Simulation summary

According to MACE-MPA-0 (machine-learned potential), cubic Fe4PdV in F-43m has a cell volume per atom of 12.7 Å³/atom.
At the HSE06+D3(BJ) level, monoclinic O3S in P21/c (ε_biax = +3% in the (010) plane) shows a cell volume per atom of 14.1 Å³/atom. Experiment gives unstrained O3S (P21/c) a volume of 13.78 Å³/atom (diffraction).